Calculated properties

Within r2SCAN, double perovskite La2MgIrO6 (remark: the magnetic order is undecided) is found to have a net spin moment of 0.10 μB per atom.
Within RPBE, the (114) face of Pd4ZnSi (space group Pnma) is found to have a CO adsorption energy (RPBE) of -1.09 eV, a COOH adsorption energy (RPBE) of -0.26 eV and a DFT-RPBE adsorption energy of CO relative to that of COOH of -0.83 eV.
Within r2SCAN, HgCd2Se3 (space group Cc) is found to have a rigidity modulus of 15 GPa and an elastic modulus of 40 GPa.
Within the study of a defect (r²SCAN+rVV10, against HSE06's band edges, with one trapped carrier's self-interaction removed), copper substituting for zinc in RbErZnSe3 (space group Cmcm) is found to have a ΔH_f of the defect at E_F = E_VBM + E_g/2 in its most favorable growth limit of -0.55 eV.
Mn3Co4Ge (space group R-3m) was studied in r2SCAN, where its bulk elastic modulus equals 208 GPa.
Within HSE06, Fe15O16 (space group P1) is found to have an atomic volume of 10.4 Å³ per atom.
Y3Fe2Ge7 (space group C2/m) was studied in r2SCAN, where its site magnetic moment (max.) equals 1.42 Bohr magnetons, its magnetization equals 0.00 T, its magnitude of the spin polarisation of the Fermi-level density of states equals 0.00 % and its magnetic energy difference ΔE = E_other − E_FM (lowest-energy other order) equals -22 meV per magnetic atom.
Within r2SCAN, Zr7Pd3 (space group P63mc) is found to have a net spin moment of 0.00 μB per atom.
Yttrium substituting for cadmium in Mg4CdTe5 (space group P3m1) was studied in the study of a defect (r²SCAN+rVV10, against HSE06's band edges), where its ΔH_f of the defect at E_F = E_VBM + E_g/2 in its most favorable growth limit equals 0.96 eV.
Ac2HgIn (space group Pmma) was studied in r2SCAN, where its atomic volume equals 33.9 Å³ per atom.
Within r2SCAN, chalcopyrite BeSnAs2 (space group I-42d) is found to have an energy separation between the highest and second-highest valence bands at the VBM k-point of 0.00 eV.
A beryllium interstitial defect in Hg3SeS2 (space group Cc) was studied in a hydrogen-like model (on r²SCAN+rVV10's band mass) (remark: a hydrogen-like estimate), where its donor transition level below the conduction band minimum equals 0.00 eV and its ionization energy of the deepest defect level, measured from the nearer band edge equals 0.01 eV.
Within r2SCAN, chalcopyrite silver aluminum sulfide is found to have an atomic volume of 21.2 Å³ per atom. As measured, it has a volume of 20.80 Å³/atom (diffraction).
Within r2SCAN, CaLa2S2F4 (space group I4/mmm) is found to have an atomic volume of 17.2 Å³ per atom.
Within revTPSS, Rh4Si5 (space group P21/m) is found to have an E_f of -0.78 eV per atom.
Within r2SCAN, Y2Ir2Ge (space group C2/c) is found to have a rigidity modulus of 42 GPa and an elastic modulus of 113 GPa.
silicon monoselenide (space group Pnma) was studied in r²SCAN+rVV10, where its atomic volume equals 21.9 Å³ per atom.
The (012) surface of MgSiAsP (space group I212121) was studied in r2SCAN, where its surface energy σ equals 0.82 J m-2.
Within the study of a defect in HSE06 (in r²SCAN+rVV10's lattice), interstitial sulfur in Bi2Ge2S5 (space group P-3m1) is found to have an acceptor transition level of the defect above the valence band maximum (HSE06) of 0.26 eV and a distance of the deepest charge transition level from the closer band edge, calculated with HSE06 of 0.26 eV.
Ti5N4 (space group R-3m) was studied in HSE06, where its calculated band-gap energy equals 0.00 eV.
Within r2SCAN, CaHf15O31 (space group P1) is found to have a bulk elastic modulus of 203 GPa.
molybdenum diarsenide (space group C2/m) (no spin) was studied in r²SCAN+rVV10, where its E_f equals -0.30 eV per atom.
Within G0W0 from r²SCAN, thorium germanate (space group I41/a) is found to have a calculated QP gap at the G0W0 level of 7.14 eV.
Na2AgP (space group Cmcm) was studied in r2SCAN, where its ρ equals 3.58 g cm⁻³, its signed distance to the hull of all other phases (positive above) equals -58 meV atom⁻¹ and its cohesive energy per atom equals 2.53 eV per atom.